Calculations on a Hg_Al center in rhombohedral ordered InGa₀.₅Al₀.₅O₃ (space group No. 146) (1-in-4 replacement) with PBE yield a unit-cell parameter a of 5.302 angstrom, a cell parameter along the c axis of 14.32 angstrom, a ⟨dNN⟩ (dopant site, 6-fold coordination) of 2.263 angstrom and a volume change per atom of 3.571 %.
With PET-OMat-S (machine-learned potential), we obtain for hexagonal AgAl (space group No. 187) a cell volume per atom of 16.8 Å³/atom. In the lab, AgAl (R-3m) shows a volume of 17.18 Å³/atom (diffraction).